DFT results

orthorhombic BaAgAuSe$_{2}$ [Cmme, #67] by r²SCAN -> volume 25.7 Å3/atom
tetradymite (Te$_{2}$Bi$_{2}$S) by r2SCAN+D4 -> volume 32.1 Å3/atom; vs measured: volume = 32.48 Å³/atom (diffraction)
cubic LiAu$_{2}$Sn [Fm$\bar{3}$m, #225] by PET-OMat-S (machine-learned potential) -> volume 18.8 Å3/atom
tetragonal BAl$_{3}$Sb$_{4}$ [P$\bar{4}$m2, #115] by DFT-LDA -> volume 25.4 Å3/atom
Nb2W3Mo4 [P-3m1] by r²SCAN -> volume 16.2 Å3/atom
hexagonal molybdic oxide (MoO$_{3}$) [P6$_{3}$, #173] by PET-OMat-S (machine-learned potential) -> volume 12.5 Å3/atom; vs measured: MoO3 (Pnma): volume = 12.68 Å³/atom (diffraction)
LiZnGe [F-43m] by vdW-DF3-opt1 -> volume 16.0 Å3/atom; vs measured: LiZnGe (P-6m2): volume = 16.49 Å³/atom (diffraction)
tetragonal Ca$_{2}$IrNiO$_{6}$ [I4/m, #87] by r²SCAN (remark: doubtful: the cell isn't fully relaxed) -> volume 11.2 Å3/atom
trigonal NiPtSb$_{2}$ [P$\bar{3}$m1, #164] by r2SCAN-L -> volume 19.3 Å3/atom
triclinic SrAgI$_{5}$Br [P1, #1] by PET-OMAD-S (machine-learned potential) -> volume 40.2 Å3/atom
rhombohedral ordered In$_{0.8}$Al$_{0.2}$P$_{0.2}$Sb$_{0.8}$ [R3m, #160] by HSEsol -> volume 31.0 Å3/atom
tetragonal Sr$_{2}$OTe [P4/nmm, #129] by r²SCAN -> volume 27.2 Å3/atom
tetragonal LaHgAsO [P4/nmm, #129] by r²SCAN -> volume 20.9 Å3/atom
tetragonal Cu$_{3}$Zn [I4/mmm, #139] by GGA-PBEsol -> volume 11.8 Å3/atom
tetragonal MgIr$_{4}$Zn$_{2}$Ga [P4/mmm, #123] by optPBE-vdW -> volume 14.4 Å3/atom
delafossite ScCuO$_{2}$ [R$\bar{3}$m, #166] by PET-OMat-S (machine-learned potential) -> volume 13.1 Å3/atom; vs measured: volume = 12.75 Å³/atom (diffraction)
rhombohedral ordered In$_{0.5}$GaAl$_{0.5}$O$_{3}$ [R$\bar{3}$, #148], at 2.5 GPa by PET-OMat-S+D3(BJ) (machine-learned potential) -> volume 10.6 Å3/atom
In3Al2P5 [I-4m2] by GFN1-xTB (tight binding) -> volume 24.4 Å3/atom
monoclinic TiZr$_{5}$ [C2/m, #12] by HSE -> volume 22.3 Å3/atom
CH3Cl [Cmc21] by PBEsol+D3(BJ) -> volume 10.3 Å3/atom
tetragonal TiTa$_{2}$Si$_{2}$ [P4/mbm, #127] by SOGGA11 -> volume 16.0 Å3/atom
tetragonal ordered Sc$_{0.5}$In$_{0.5}$N [I4$_{1}$/amd, #141], +1.5% (001) biaxial strain by PET-MAD-S 1.6+D3(BJ) (machine-learned potential) -> volume 12.0 Å3/atom
rhombohedral trinickel boride (Ni$_{3}$B) [R$\bar{3}$c, #167] by rMS-RPBEl -> volume 9.9 Å3/atom; vs measured: Ni3B (Pnma): volume = 9.48 Å³/atom (293 K, diffraction)
tetragonal SrRhCoAs$_{2}$ [I$\bar{4}$m2, #119] by r2SCAN+rVV10 -> volume 18.7 Å3/atom
tetragonal SrMgZnAl$_{2}$ [I$\bar{4}$m2, #119] by PBEsol+D3(BJ) -> volume 21.7 Å3/atom
hexagonal caesium auride (CsAu) [P$\bar{6}$m2, #187] by PET-OMat-S+D3(BJ) (machine-learned potential) -> volume 46.2 Å3/atom; vs measured: CsAu (Pm-3m): volume = 38.60 Å³/atom (293 K, diffraction)
cubic IrAsSe [P2$_{1}$3, #198] by r²SCAN -> volume 17.8 Å3/atom
cubic ordered Mg$_{0.25}$Cd$_{0.75}$O [P$\bar{4}$3m, #215] by GGA-PBEsol -> volume 14.9 Å3/atom
tetragonal iridium(IV) oxide (IrO$_{2}$) [P4$_{2}$/mnm, #136] by rSCAN -> volume 10.7 Å3/atom; vs measured: volume = 10.68 Å³/atom (diffraction)
tetragonal NbRh$_{3}$Al$_{2}$ [P4/mmm, #123] by SevenNet-0 (machine-learned potential) -> volume 14.3 Å3/atom
trigonal Ge$_{3}$S$_{5}$Te [P31m, #157] by DFT-LDA -> volume 20.3 Å3/atom
Ag2Ni5 [I4/mmm] by EAM (force field) -> volume 12.9 Å3/atom